crystal; symmetry; case; measured; method; result
Pt2Si; I4/mmm; -; formation enthalpy = -190 kJ/mol (298.15 K, calorimetry); the RPA on formation and cohesion (on r2SCAN's orbitals); "cohesive energy by the RPA 5.87 eV per atom; formation energy by the RPA -0.663 eV per atom"
CrMnSi2; P21; (021) surface; -; DFT-r2SCAN; surface energy 1.99 J/m²
CaCu5-type YNi5; -; (20-21) surface; -; DFT-r2SCAN; work function 3.95 eV
Ir2Si3; R-3c; -; -; DFT-r2SCAN; "density 9.40 g/cm³; energy above competing phases 252 meV/atom; cohesive energy 6.08 eV/atom; states at Fermi level 0.53 per eV per atom"
Mn6Ni16P7; Fm-3m; -; -; PBEsol+DMFT at 600 K with a fixed double counting; magnetic ions' share of the states at the poorer edge of the gap by DMFT, taken as 0 if there is no gap or a wide band sets it 0.00 %
KAgF4; I4/mcm; -; -; G0W0 for the filled bands (from r2SCAN, with r2SCAN's spin-orbit coupling); "calculated band gap by G0W0 5.92 eV; calculated excess of G0W0's gap over the width of the top valence bands 3.62 eV; width of the top group of valence bands by G0W0 2.30 eV; calculated excess of G0W0's gap over the outer core band's depth -4.79 eV; depth of the outer core band under the valence top by G0W0 10.71 eV; empty range above the outer core band 6.39 eV"
Sr3Sc2O6; R-3c; -; -; DFT-r2SCAN; bulk modulus 108 GPa
Rb2S2; P-62m; -; Rb2S2 (phase not stated): density = 2.79 g/cm³; DFT-r2SCAN; "density 2.80 g/cm³; energy above competing phases -41 meV/atom; cohesive energy 2.94 eV/atom"